Calculated properties

r2SCAN predicts that In2AlAs3 in P-3m1 has an E_form of -0.19 eV per atom.
PBEsol gives Ba2Cu2HfS5 in C2/m a Voigt–Reuss–Hill shear modulus of 34.65 GPa, a Hill-averaged Young's modulus of 87.74 GPa, a ν_H of 0.266, a polycrystalline longitudinal sound velocity of 4.333 km s⁻¹, a shear sound speed (polycrystalline) of 2.446 km s⁻¹ and a Θ_D (elastic) of 292.5 K.
r²SCAN+D3(BJ) predicts that C6F4I2 in P21/c has an average volume per atom of 17.6 Å^3/atom. In the lab, it shows a volume of 17.39 Å³/atom (180 K, diffraction).
vdW-DF-cx predicts that FeIr2Co in Pmmn has a magnetic moment of 0.55 Bohr magnetons per atom.
HSE06 gives AgSbTe2 in Amm2 a DOS near E_F (about ±0.2 eV) of 0.272 states/eV per atom and a mean Fermi velocity ⟨v_F⟩ of 7.218 10⁵ m/s.
HSE06 predicts that atokite (Pd3Sn) (-1% biaxial strain in the (001) plane) has an average volume per atom of 15.9 Å^3/atom. Experimentally, unstrained Pd3Sn (Pm-3m) has a volume of 15.61 Å³/atom (diffraction).
r2SCAN gives hexagonal ZnS (+3% biaxial strain in the (11-20) plane) an electron effective mass m* of 0.19 m₀. Experiment gives unstrained ZnS (P63mc) an electron mass of 0.28 m_e (experimental value quoted from Madelung's 1992 compilation).
HSE06+D3 gives C10H8Br2F2Sb2Pt in P-1 a distance from C to its farthest first-shell neighbor of 1.398 Å.
PBEsol gives Sr2PdO3 in Immm an average volume per atom of 14.8 Å^3/atom. In experiments on Sr2PdO3 (Immm), the volume is 15.10 Å³/atom (diffraction).
HSE06 gives VCo2Si in Fm-3m an average volume per atom of 11.2 Å^3/atom.
mBEEF predicts that SrAgO2 in P4/mmm has a DOS near E_F (about ±0.2 eV) of 0.150 states/eV per atom and a mean Fermi velocity ⟨v_F⟩ of 8.574 10⁵ m/s.
PBEsol predicts that NdRu2AsP in I4mm (remark: doubtful) has a c of 10.15 Å.